Fe$_{2}$Si$_{3}$ (P-4c2)
functional: DFT-PBEsol
remark: without LO-TO splitting
highest zone-center phonon: 529 cm-1

rutile TiO$_{2}$, +2.25% biaxial strain parallel to (001), zero out-of-plane strain
functional: GFN1-xTB (tight binding)
remark: without LO-TO splitting
highest zone-center phonon: 617 cm-1
experimental value: unstrained TiO2 (P42/mnm): highest zone-centre phonon = 828 cm⁻¹ (300 K, polarised Raman)

In2SbAs (P3m1)
functional: DFT-PBE
remark: without LO-TO splitting
highest zone-center phonon: 197 cm-1

Sc$_{3}$LaB (Pm-3m)
functional: RPBE
remark: without LO-TO splitting
highest zone-center phonon: 381 cm-1

CuSbF$_{4}$ (Cmmm)
functional: SevenNet-l3i5 (machine-learned potential)
remark: without LO-TO splitting
highest zone-center phonon: 371 cm-1

α-NiS (P63/mmc), +3.6% biaxial strain in the (0001) plane, other dimensions held
functional: DFT-PBE
remark: without LO-TO splitting
highest zone-center phonon: 242 cm-1
experimental value: unstrained NiS (R3m): highest zone-centre phonon = 370 cm⁻¹ (Raman)

CuPt-ordered InP$_{0.5}$As$_{0.5}$, ε_[0001] = -1%, uniaxial
functional: PBE+D3(BJ)
remark: without LO-TO splitting
highest zone-center phonon: 306 cm-1

Ca3S2Se (P-6m2)
functional: DFT-PBEsol
remark: without LO-TO splitting
highest zone-center phonon: 320 cm-1

LaYNi$_{2}$Se$_{6}$ (P4/mmm)
functional: PET-MAD-S 1.6 (machine-learned potential)
remark: without LO-TO splitting
highest zone-center phonon: 284 cm-1

ordered BaHf$_{0.5}$Zr$_{0.5}$O$_{3}$ (P4/mmm), -1.5% axial strain along [110] at fixed cross-section
functional: DFT-PBEsol
remark: without LO-TO splitting
highest zone-center phonon: 736 cm-1

Th3P4-type Zr$_{3}$N$_{4}$
functional: DFT-PBE
remark: without LO-TO splitting
highest zone-center phonon: 644 cm-1

NbSi$_{3}$C$_{4}$ (P3m1)
functional: MACE-MPA-0 (machine-learned potential)
remark: without LO-TO splitting
highest zone-center phonon: 852 cm-1

In6MoO12 (R-3)
functional: CHGNet 0.3.0 (machine-learned potential)
remark: without LO-TO splitting
highest zone-center phonon: 767 cm-1

CuAu-type In$_{0.5}$Ga$_{0.5}$P, ε_[110] = +0.75%, uniaxial
functional: DFT-PBEsol
remark: without LO-TO splitting
highest zone-center phonon: 336 cm-1
experimental value: unstrained In0.5Ga0.5P (alloy, F-43m): highest zone-centre phonon = 372 cm⁻¹ (infrared transmission)

A-type Y2O3 (P-3m1), at 5 GPa
functional: DFT-PBE
remark: without LO-TO splitting
highest zone-center phonon: 506 cm-1
experimental value: Y2O3 (Ia-3) at ambient pressure: highest zone-centre phonon = 592 cm⁻¹ (powder, Raman)

ZrSiS (P4/nmm), (001) in-plane biaxial strain of +1%
functional: DFT-PBE
remark: without LO-TO splitting
highest zone-center phonon: 332 cm-1
experimental value: unstrained ZrSiS (tetragonal PbFCl-type, P4/nmm): highest zone-centre phonon = 347 cm⁻¹ (single crystal, 300 K, Raman spectroscopy)